Calculations on palmierite-type Ba3Nb2O8 with DFT (r2SCAN) (remark: has imaginary modes; without LO-TO splitting) yield a top optical phonon of 856 cm-1.
Calculations on triclinic BaSr3Co4O12 (P1, #1) with r2SCAN+U (remark: without LO-TO splitting) yield a top optical phonon of 683 cm-1.
Experimentally, HgSe (F-43m) has a highest zone-centre phonon of 133 cm⁻¹ (90 K, Raman scattering). Calculations on cinnabar-type HgSe (P3221) with r2SCAN+rVV10 (remark: without LO-TO splitting) yield a top optical phonon of 221 cm-1.
With DFT (r2SCAN), we obtain for Ag2Bi2O2SeS (P4mm) (remark: without LO-TO splitting) a top optical phonon of 428 cm-1.
Calculations on rhombohedral TlSmSe2 (R-3m, #166) with r2SCAN+rVV10 (remark: without LO-TO splitting) yield a top optical phonon of 163 cm-1.
With DFT (r2SCAN), we obtain for tetragonal LaAgOS (P4/nmm, #129) (remark: without LO-TO splitting) a top optical phonon of 461 cm-1.
With r2SCAN+U, we obtain for trigonal InCrTeO6 (P-31c, #163) (remark: without LO-TO splitting) a top optical phonon of 741 cm-1.
With DFT (r2SCAN), we obtain for cubic RbCdF3 (remark: without LO-TO splitting) a top optical phonon of 421 cm-1.
With DFT (r2SCAN), we obtain for monoclinic Ca2BiInO6 (P2_1/c, #14) (remark: without LO-TO splitting) a top optical phonon of 647 cm-1.
Calculations on cubic Mg3CdTe4 (P-43m, #215) with r2SCAN+rVV10 (remark: without LO-TO splitting) yield a top optical phonon of 273 cm-1.
With DFT (r2SCAN), we obtain for hexagonal LiSrPO4 (P6_1, #169) (remark: without LO-TO splitting) a top optical phonon of 1113 cm-1.
Calculations on orthorhombic CoPd2 (Immm, #71) with DFT (r2SCAN) (remark: without LO-TO splitting) yield a top optical phonon of 219 cm-1.
With DFT (r2SCAN), we obtain for Ni3Cu (Pm-3m) (remark: without LO-TO splitting) a top optical phonon of 291 cm-1.
Calculations on tetragonal SrCaGa2N2 (P4mm, #99) with DFT (r2SCAN) (remark: without LO-TO splitting) yield a top optical phonon of 716 cm-1.
With DFT (r2SCAN), we obtain for rhombohedral Ba7Ti2Nb4O21 (R-3m, #166) (remark: without LO-TO splitting) a top optical phonon of 852 cm-1.
With DFT (r2SCAN), we obtain for orthorhombic CaYCuSeS2 (Cmcm, #63) (remark: without LO-TO splitting) a top optical phonon of 295 cm-1.